Computed values

orthorhombic LaNi$_2$SiN in Cmcm, #63 by MACE-MPA-0 (machine-learned potential) => bulk modulus 111 GPa
tetragonal Ti$_3$Co$_5$ in P4/mmm, #123 by r²SCAN => elastic constant C13 107.8 GPa, elastic constant C33 271.4 GPa, elastic constant C44 97.71 GPa, largest spin moment on one atom 1.670 μB, Poisson's ratio (Hill average) 0.262, longitudinal speed of sound in a polycrystal 6.381 km/s
CsK2RhO2 in I4/mmm by mBJ => largest spin moment on one atom 1.435 μB
triclinic C$_8$H$_7$ClO$_2$Ru in P-1, #2, (001)-plane biaxial strain: +1% by optB88-vdW => calculated smallest direct gap 2.671 eV
rock-salt potassium hydride by PBEsol+D3(BJ) => bulk modulus 17 GPa [experiment: bulk modulus = 15.6 GPa (powder, high-pressure X-ray diffraction)]
SrAuBiSe3 in P21/m by PET-OMat-S (machine-learned potential) => energy of formation -0.8 eV per atom
monoclinic Si$_2$H$_7$NS in Cc, #9, (001)-plane biaxial strain: +1.5% by HSE06 => calculated smallest direct gap 4.091 eV
triclinic C$_{16}$H$_{11}$BrO in P1, #1 by r2SCAN+D3(BJ) => hole mass (harmonic mean over directions) 2.603 m_e
monoclinic MnSbS$_2$Br in C2/m, #12, biaxially strained by -3% in the (001) plane, cell otherwise fixed by HSEsol => calculated band gap 2.0 eV
monoclinic CoRu$_2$PdGe$_4$ in Pm, #6 by rMS-RPBEl => density of states within about 0.2 eV of the Fermi level 0.297 states/eV per atom, spin polarisation near the Fermi level -10.51 %, largest spin moment on one atom 0.637 μB
rhombohedral EuCa$_6$ in R-3, #148, (0001)-plane biaxial strain: +1.2% by HSE06 => calculated band gap 0.0 eV
monoclinic PdCrSe$_4$ in P2/m, #10, ferromagnetic (001) sheets with alternating magnetization by HSE06 => net moment 0.0 μB per atom